{"formula": "ordered Al1.5Ga0.5O3", "sg": "Cm", "case": "-1.5% (010) biaxial strain", "xc": "r2SCAN meta-GGA", "V/N [Å^3/atom]": 9.5}
{"formula": "Mg2Li", "sg": "P63/mmc", "case": "-2% uniaxial deformation along [0001]", "xc": "DFT (PBEsol)", "energy relative to the unstrained structure [meV atom⁻¹]": 2.089, "axial stress under uniaxial loading (tensile positive) [GPa]": -1.440}
{"formula": "Pt2Ni2GeSi3", "sg": "Pm", "case": "+0.8% biaxial strain in the (001) plane", "xc": "DFT (PBEsol)", "cell length a [Å]": 5.394, "unit-cell edge length b [Å]": 3.533, "c-axis lattice parameter [Å]": 5.799, "ρ_calc [g/cm³]": 9.985, "mean NN distance [Å]": 2.336, "minimum first-shell distance around Pt [Å]": 2.412}
{"formula": "TaTiGe2", "sg": "Pmm2", "xc": "PW91", "density of states within about 0.2 eV of the Fermi energy [states/eV per atom]": 0.479, "average Fermi velocity [10⁵ m/s]": 5.453}
{"formula": "YbGeP2", "sg": "P3m1", "xc": "DFT (PBEsol)", "remark": "doubtful: the cell's symmetry or starting geometry may have kept it from a lower structure", "heat of formation [eV/atom]": -0.14}
{"formula": "Co2Ru2TiTa", "sg": "Imm2", "case": "-4.5% (010) biaxial strain", "xc": "DFT-LDA", "density of states within about 0.2 eV of the Fermi energy [states/eV per atom]": 1.236}
{"formula": "YSc2Ga3N6", "sg": "P3m1", "xc": "r2SCAN meta-GGA", "calculated smallest direct gap [eV]": 1.750}
{"formula": "lonsdaleite Ge", "case": "+2.4% uniaxial deformation along [11-20]", "measured": "Ge (P63/mmc): a = 3.986, c = 6.577 Å (nanostructure, synchrotron X-ray diffraction); unstrained Ge (fcc, Fd-3m): density 5.32 g/cm³ (293 K)", "xc": "DFT (PBEsol)", "c-axis lattice parameter [Å]": 6.585, "ρ_calc [g/cm³]": 5.175, "mean NN distance [Å]": 2.462, "minimum first-shell distance around Ge [Å]": 2.462, "maximum distance from Ge to its first-shell neighbors [Å]": 2.479, "⟨ε_⊥⟩ [%]": -0.425}
{"formula": "monoclinic CoGe", "xc": "SevenNet-l3i5 (machine-learned potential)", "heat of formation [eV/atom]": -0.25}
{"formula": "Ta2LuLaO8", "sg": "C2", "case": "+1% (001) biaxial strain", "xc": "DFT (PBE)", "cell length a [Å]": 7.174, "unit-cell edge length b [Å]": 11.32, "c-axis lattice parameter [Å]": 5.131, "ρ_calc [g/cm³]": 8.456, "mean NN distance [Å]": 1.983, "minimum first-shell distance around O [Å]": 1.874}
{"formula": "RuSi2", "sg": "P6/mmm", "xc": "DFT (PBE)", "remark": "doubtful", "average Fermi velocity [10⁵ m/s]": 5.109}
{"formula": "In4Ag3", "sg": "I4/mmm", "xc": "MACE-MPA-0 (machine-learned potential)", "V/N [Å^3/atom]": 22.8}